First-principles data

1. Ba4Au3, (10-11) surface slab, about 9 Å thick: TM density of states within about 0.2 eV of the Fermi energy 0.997 states/eV per atom
2. monoclinic CoTeI in #11: TASK computed minimum vertical band gap 0.929 eV
3. tetragonal YScCu2 in #123, (110) facet, 4.7 Å film: PET-OMat-S (machine-learned potential) surface energy γ 0.94 J m⁻²
4. hexagonal Zr2BTe in #194, (11-20) facet, 9.0 Å film: LDA (remark: doubtful: it includes the strain energy of another functional's geometry) surface energy γ 2.06 J m⁻²
5. trigonal NbWSi2C4 in #156: vdW-DF2 computed E_g 0.00 eV
6. rhombohedral Ru3Ir3Co in #160, (11-20) facet, 4.0 Å film: r2SCAN (remark: doubtful) E_vac − E_F 4.56 eV
7. triclinic HfMoZrSnSe8 in #2: rev-vdW-DF2 density of states within about 0.4 eV of the Fermi energy 0.457 states/eV per atom, enthalpy of mixing ΔH_mix from the C2/m end members HfMoSn2Se8 and HfMoZr2Se8 13.06 meV/atom
8. cubic Ca3Ir4Sn4 in #217: SG4 (remark: doubtful: it includes the strain energy of another functional's geometry) formation energy per atom -0.48 eV/atom
9. post-perovskite calcium tin oxide, (110) facet, 9.0 Å film: r2SCAN computed minimum vertical band gap 2.148 eV
10. rhombohedral VPd2Au in #160, (11-20) facet, 4.1 Å film: HSE06 (remark: doubtful) density of states within about 0.2 eV of the Fermi energy 0.543 states/eV per atom
11. trigonal Pd3AgCu2Au2In4 in #156: SevenNet-0 (machine-learned potential) Γ-point frequency of the computational cell's topmost phonon branch 155.7 1/cm
12. monoclinic Ti3SiO8 in #6, neutral interstitial Si (Si(i)), 24-atom cell, from the pure elements: HSE06 (remark: doubtful: it includes the strain energy of another functional's geometry) formation energy E_f 3.03 eV
13. rhombohedral Hf2Nb2VC5 in #166: r2SCAN density of states within about 0.4 eV of the Fermi energy 0.308 states/eV per atom
14. M-type yttrium orthotantalate: PBEsol formation energy per atom -3.37 eV/atom; vs measured: formation enthalpy -2067 kJ/mol (powder, 298 K, oxide melt solution calorimetry)
15. A-type lanthanum(III) oxide, O-site Si (Si(O)) (6-fold site), 5.56% Si: RS-DDH net magnetic moment of the simulation cell (spin only) 2 Bohr magnetons, maximum spin magnetic moment on a single atom 0.494 Bohr magnetons
16. Co3PdNi2 in P4/mmm, (110) surface, 7.1 Å film: EAM (force field) surface energy γ 1.86 J m⁻²